Computed values

Q: What does DFT (PBE) give for 2H-aluminum nitride?
A: The shear modulus (VRH average) is 121.4 GPa, the Hill-averaged Young's modulus is 301.5 GPa, the C11 is 375.3 GPa, the C12 is 127.8 GPa and the C13 is 97.57 GPa.
Experiment gives AlN (P63mc) a shear modulus of 127 GPa (ceramic, hot pressed, 1% porosity), a Young's modulus of 345 GPa (hexagonal), a C11 of 410 GPa (wurtzite, 300 K), a C12 of 148.5 GPa (single crystal, 300 K) and a C13 of 98.9 GPa (single crystal, ultrasonic pulse-echo).

Task: estimate the SCC-DFTB (tight binding) result for silicon-XII (-0.5% uniaxial strain along [0001]) (remark: without LO-TO splitting).
Answer: maximum zone-center phonon frequency (no LO-TO splitting) 485 1/cm
Measurements on unstrained Si (Fd-3m) find a highest zone-centre phonon of 520 cm⁻¹ (Raman scattering).

Task: estimate the PBE+U result for NiRbPO4 [Pna21].
Answer: theoretical band gap on the k-point mesh, which may exceed the true gap (0 if below 0.1 eV) 3.73 eV

Q: What does PBE0@PBE give for CuPt-ordered AlGaAs2?
A: The theoretical electronic band gap is 2.30 eV.

Q: What does DFT (PBE) give for As (arsenic) [Pm-3m] (remark: doubtful)?
A: The electronic DOS in a window of about ±0.2 eV centered on the Fermi energy is 0.422 states/eV per atom.

Q: What does DFT (PBEsol) give for Ni2Pd2SiGe3 [Pm] (+1% biaxial strain in the (001) plane)?
A: The electronic DOS in a window of about ±0.2 eV centered on the Fermi energy is 0.316 states/eV per atom, the E(ε) − E(0) is 1.568 meV/atom and the mean in-plane stress σ∥ (positive = tensile) is 1.863 GPa.

Task: estimate the DFT (PBEsol) result for titanium molybdenum germanide (TiMoGe) [P-62m].
Answer: E_f -0.46 eV per atom

Q: What does PET-OMAD-S (machine-learned potential) give for zinc-blende SiGe [F-43m] (+1% uniaxial strain along [111]) (remark: without LO-TO splitting)?
A: The maximum zone-center phonon frequency (no LO-TO splitting) is 401 1/cm.
Experimentally, Si0.5Ge0.5 (diamond-type random alloy, Fd-3m) has a highest zone-centre phonon of 490 cm⁻¹ (film, 300 K, Raman scattering).